With PET-OMAD-S (machine-learned potential), we obtain for γ-AlTi (P4/mmm, #123) ((001)-plane biaxial strain: -1.5%) (remark: without LO-TO splitting) a top zone-centre optical mode of 301 cm-1.
With GGA-PBEsol, we obtain for cristobalite-like BO4P (remark: without LO-TO splitting) a top zone-centre optical mode of 1098 cm-1.
Calculations on Ga3NP2 (I-4m2, #119) with GGA-PBEsol (remark: without LO-TO splitting) yield a top zone-centre optical mode of 480 cm-1.
With GGA-PBEsol, we obtain for antiperovskite BiCa3N (Pm-3m, #221) (remark: without LO-TO splitting) a top zone-centre optical mode of 303 cm-1.
With r²SCAN, we obtain for TaCuNiAl (P4mm) (remark: without LO-TO splitting) a top zone-centre optical mode of 313 cm-1.
Calculations on B1 BaTe with GGA-PBEsol (remark: without LO-TO splitting) yield a top zone-centre optical mode of 96 cm-1.
Calculations on In3P2Sb (I-4m2, #119) with GGA-PBEsol (remark: without LO-TO splitting) yield a top zone-centre optical mode of 300 cm-1. In the lab, In3P2Sb (alloy, F-43m) shows a highest zone-centre phonon of 295 cm⁻¹ (film, room-temperature Raman scattering).
Calculations on Li2O (Fm-3m, #225) ([001]–[110] shear strain: +1.5%) with WC (remark: without LO-TO splitting) yield a top zone-centre optical mode of 543 cm-1. When unstrained Li2O (antifluorite, Fm-3m) is measured, the highest zone-centre phonon is 520 cm⁻¹ (powder, Raman spectroscopy).
Calculations on B2 GaRu (Pm-3m, #221) with GGA-PBEsol (remark: without LO-TO splitting) yield a top zone-centre optical mode of 223 cm-1.
With PET-OMat-S (machine-learned potential), we obtain for S2ScTa (P-6m2, #187) (remark: without LO-TO splitting) a top zone-centre optical mode of 393 cm-1.
With LDA, we obtain for hexagonal ILi (remark: without LO-TO splitting) a top zone-centre optical mode of 328 cm-1. In experiments on ILi (Fm-3m), the highest zone-centre phonon is 144 cm⁻¹ (film, far-infrared transmission).
With r²SCAN, we obtain for C4MoTaW2 (Pmm2, #25) (remark: without LO-TO splitting) a top zone-centre optical mode of 739 cm-1.
Calculations on Au2BiSn (P-6m2, #187) with GGA-PBE (remark: without LO-TO splitting) yield a top zone-centre optical mode of 146 cm-1.
Calculations on fluorite-type LaH2 (Fm-3m) (-1% biaxial strain in the (001) plane) with PET-MAD-S 1.6 (machine-learned potential) (remark: without LO-TO splitting) yield a top zone-centre optical mode of 969 cm-1.
Calculations on PS4Y (I-4, #82) (in the InPS4 lattice) with GGA-PBEsol (remark: without LO-TO splitting) yield a top zone-centre optical mode of 539 cm-1.
Calculations on AgAlPtRu (F-43m, #216) with PET-OMAD-S (machine-learned potential) (remark: without LO-TO splitting) yield a top zone-centre optical mode of 261 cm-1.
Calculations on ordered WGe0.5Si1.5 (P4mm, #99) with PET-MAD-S 1.6 (machine-learned potential) (remark: without LO-TO splitting) yield a top zone-centre optical mode of 442 cm-1.
Calculations on BeCdTe3Zn (P3m1, #156) with GGA-PBEsol (remark: without LO-TO splitting) yield a top zone-centre optical mode of 465 cm-1.
With PET-OMAD-S (machine-learned potential), we obtain for NaCl-type SbY (in the LaSb lattice) (remark: without LO-TO splitting) a top zone-centre optical mode of 107 cm-1.
With rigid-ion Morse (force field), we obtain for rutile SnO2 (P42/mnm) (+1% uniaxial strain along [001]) (remark: without LO-TO splitting) a top zone-centre optical mode of 855 cm-1. Experiment gives unstrained SnO2 (rutile, P42/mnm) a highest zone-centre phonon of 776 cm⁻¹ (single crystal, B2g, Raman).
Calculations on hexagonal Li3P (P63/mmc) with GGA-PBEsol (remark: without LO-TO splitting) yield a top zone-centre optical mode of 492 cm-1.
Calculations on rock-salt SY (under uniaxial strain of -1% in the [110] direction) with GGA-PBEsol (remark: without LO-TO splitting) yield a top zone-centre optical mode of 302 cm-1.
Calculations on AlB2-type B2Mg (P6/mmm, #191) with r²SCAN (remark: without LO-TO splitting) yield a top zone-centre optical mode of 708 cm-1.
Calculations on HgF2 (Fm-3m) (-0.8% uniaxial strain along [111]) with GGA-PBEsol (remark: without LO-TO splitting) yield a top zone-centre optical mode of 242 cm-1.
With GGA-PBEsol, we obtain for L10 CuNi (remark: without LO-TO splitting) a top zone-centre optical mode of 291 cm-1.
Calculations on NaCl-type INa (pressurized to 2 GPa) with PET-OMAD-S (machine-learned potential) (remark: without LO-TO splitting) yield a top zone-centre optical mode of 146 cm-1. When INa (Fm-3m) is measured, the highest zone-centre phonon is 115 cm⁻¹ (film, far-infrared transmission).
With LDA, we obtain for NiSi2 (Fm-3m) (at 6 GPa) (remark: without LO-TO splitting) a top zone-centre optical mode of 356 cm-1.
Calculations on CaPb3 (Pm-3m, #221) (in the LaPb3 lattice) with GGA-PBEsol (remark: without LO-TO splitting) yield a top zone-centre optical mode of 151 cm-1.
Calculations on wurtzite MgSe with GGA-PBEsol (remark: without LO-TO splitting) yield a top zone-centre optical mode of 289 cm-1.
With GGA-PBEsol, we obtain for NiP4Si3 (I-42m, #121) ((001)-plane biaxial strain: -1%) (remark: without LO-TO splitting) a top zone-centre optical mode of 508 cm-1.
Calculations on Al2RhTa (P4/mmm, #123) with PET-OMat-S (machine-learned potential) (remark: without LO-TO splitting) yield a top zone-centre optical mode of 344 cm-1.
With PET-OMAD-S (machine-learned potential), we obtain for anatase O2Ti (remark: without LO-TO splitting) a top zone-centre optical mode of 612 cm-1. In experiments on O2Ti (I41/amd), the highest zone-centre phonon is 639 cm⁻¹ (anatase, powder, Raman).